Calculated properties

tetragonal In1 Li1 O2 (I-42d) / r2SCAN meta-GGA / volume 13 Å³/atom
rhombohedral B1 Cl2 O3 Rb1 Zn2 (R32) / MACE-MPA-0 (machine-learned potential) / volume 22 Å³/atom
tetragonal Cu2 La1 Zn2 (I4/mmm), (110) in-plane biaxial strain of +1% / r2SCAN meta-GGA / volume 18 Å³/atom
tetragonal Pb4 S2 Se1 Te1 (I-42m) / MACE-MPA-0 (machine-learned potential) / volume 40 Å³/atom
tetragonal Ba1 F1 Sc1 Si1 (P4/nmm), (100) in-plane biaxial strain of +0.75% / GGA-PBEsol / volume 24 Å³/atom
AlB2-type CaSi2, under 2.5 GPa / HISS / volume 20 Å³/atom; vs observed: CaSi2 (P-3m1) at ambient pressure: volume 22.25 Å³/atom (diffraction)
Ta2ZnAl (Amm2), +3% biaxial strain in the (001) plane / HSE06 hybrid DFT / volume 17 Å³/atom
tetragonal Al1 Li1 S2 (P-4m2) / r²SCANh / volume 19 Å³/atom
CuAu-ordered Ga2AsP (P-4m2) / PBEsol+D3(BJ) / volume 21 Å³/atom
tetragonal As3 B2 Ga1 (I-4m2) / r2SCAN meta-GGA / volume 16 Å³/atom
tetragonal Cd5 S2 Te3 (I-4m2) / SCAN+rVV10 / volume 30 Å³/atom
NbOI3 (C2/m) / HSE06+D3(BJ) / volume 29 Å³/atom